HSE06 run on PbCoS2 (P4/nmm), spin-restricted finished: calculated bandgap energy = 0.00 eV
PET-OMat-S (machine-learned potential) run on Fe2Pt2Ni7 (C2/m) finished: V/N = 11.9 Å³/atom
HLE17 run on Fe6Sc2N (P4/mmm) finished: magnetization M = 1.31 μ_B/atom
PBEsol run on Ca3Fe2PbO9 (P-3m1), using the Ba3Fe2PbO9 cell parameters finished: near-Fermi-level density of states (DOS, window half-width ≈ 0.4 eV) = 0.275 states/eV per atom, spin polarization near the Fermi level = -32.95 %, largest single-site spin moment (m_max) = 2.463 μB
v2-sregTM run on CuAgNi2Al2 (Amm2) finished: near-Fermi-level density of states (DOS, window half-width ≈ 0.2 eV) = 0.455 states/eV per atom
r²SCAN run on Ba2CdF6 (I4/mmm) finished: calculated direct band gap = 5.615 eV
r²SCAN run on MgGaSiN3 (Cc), +2% biaxial strain in the (001) plane finished: calculated bandgap energy = 3.78 eV
PBEsol run on Ta3Cr4 (I4/mmm) finished: mass per unit volume = 12.80 g/cm³, mean nearest-neighbor separation = 2.594 angstrom, unit cell dimension a = 3.025 angstrom, c = 21.29 angstrom, average nearest-neighbor distance at the 8-coordinate Cr site = 2.611 angstrom
PBEsol run on ZnFeIr2 (Fm-3m) (remark: without LO-TO splitting) finished: highest phonon wavenumber at q = 0 (without LO–TO splitting) = 229 cm-1
HSE06 run on Au7Zn2 (P-31m) finished: V/N = 17.0 Å³/atom
PBEsol run on V10CuAu (C2/m) finished: V/N = 13.1 Å³/atom
PBEsol+U run on LiLa2CuO2S2 (P-4m2) finished: hole effective mass (harmonic mean over directions) = 0.663 m0
r2SCAN+D3(BJ)-ATM run on monoclinic Cu2SiS3, biaxial ε_∥ = +1.5%, (001) plane finished: calculated bandgap energy = 1.66 eV [expt.: unstrained Cu2SiS3 (Cc): band gap = 2.56 eV (powder)]
rSCAN run on BaAgAlF6 (P312), at 1.5 GPa finished: calculated bandgap energy = 3.57 eV
HSE12 run on Rh5Al3 (Cmmm), +2% biaxial strain in the (010) plane, other dimensions held finished: calculated bandgap energy = 0.00 eV
PBEsol run on LaIn2 (P6/mmm) finished: near-Fermi-level density of states (DOS, window half-width ≈ 0.2 eV) = 0.627 states/eV per atom, Fermi velocity averaged over the Fermi surface = 4.669 10⁵ m/s
r2SCAN-L run on Cs2TcF6 (P-3m1), +1.5% shear strain between [1-100] and [0001] finished: calculated bandgap energy = 0.00 eV
PET-OMat-S (machine-learned potential) run on SrAgTeI (P4/nmm) (remark: without LO-TO splitting) finished: highest phonon wavenumber at q = 0 (without LO–TO splitting) = 121 cm-1
HISS run on BaNiSe3 (P63/mmc) (remark: doubtful) finished: calculated direct band gap = 0.396 eV
HSE06 run on Mn3Si2Te6 (P-31c) (remark: not the ground state) finished: largest single-site spin moment (m_max) = 4.440 μB [expt.: ordered moment = 4.2 μB (single crystal, for Mn, 4 K, single-crystal neutron diffraction)]
HSE06 run on CoPSe (P21/c), +1.2% biaxial strain in the (100) plane finished: calculated bandgap energy = 0.86 eV
MS-B86bl run on Au4Cu3Zn (I4/mmm) finished: ΔH_f = -0.13 eV per atom
LDA run on Nb2TiMo (P4/mmm) finished: near-Fermi-level density of states (DOS, window half-width ≈ 0.2 eV) = 1.322 states/eV per atom, Fermi velocity averaged over the Fermi surface = 4.091 10⁵ m/s
PET-OMat-S (machine-learned potential) run on ordered Ba0.5Sr0.5FeO3 (P4/mmm), [001], [100] shear strain component = +2.25% finished: strain energy E_s = 1.727 meV/atom, σ_shear = 1.952 GPa
EAM (force field) run on Ti5Co6Ni (Immm) (remark: doubtful: it relaxed to a cell whose proportions differ from the given one's by over 8%) finished: V/N = 13.7 Å³/atom
PBEsol run on MnFeNi4Ga2 (P4/mmm) finished: ΔH_f = -0.27 eV per atom
PBEsol run on ordered Lu4FeIn0.5Ga2.5 (I4/mmm) finished: C33 = 109.0 GPa, C44 = 59.38 GPa, polycrystalline Poisson's ratio ν (Hill average) = 0.265, polycrystalline longitudinal elastic wave velocity v_l = 3.746 km s⁻¹, v_t (polycrystal) = 2.117 km s⁻¹, Debye temperature (elastic) = 259.3 K
SevenNet-0 (machine-learned potential) run on Mg2HgMnTe4 (P3m1) (remark: not the ground state) finished: C44 = 9.41 GPa, polycrystalline Poisson's ratio ν (Hill average) = 0.372, polycrystalline longitudinal elastic wave velocity v_l = 3.175 km s⁻¹, v_t (polycrystal) = 1.434 km s⁻¹, Debye temperature (elastic) = 147.8 K
HSE12 run on Ir2CoNiAl4 (P4mm) finished: magnetization M = 0.18 μ_B/atom
SevenNet-0 (machine-learned potential) run on YCu2O4 (I4_1/a), biaxial ε_∥ = +3%, (001) plane finished: strain energy E_s = 14.25 meV/atom, half-trace of the in-plane stress tensor (compression negative) = 6.518 GPa
r2SCAN+D3(BJ) run on MoSeTe (P6_3mc) finished: mass per unit volume = 7.358 g/cm³, mean nearest-neighbor separation = 2.597 angstrom, unit cell dimension a = 3.418 angstrom, c = 13.50 angstrom, average nearest-neighbor distance at the 6-coordinate Mo site = 2.625 angstrom
HSE06 run on ordered Sr3Sn0.5Si0.5O (P4/mmm), using the Ca6SnSiO2 cell parameters finished: near-Fermi-level density of states (DOS, window half-width ≈ 0.2 eV) = 0.016 states/eV per atom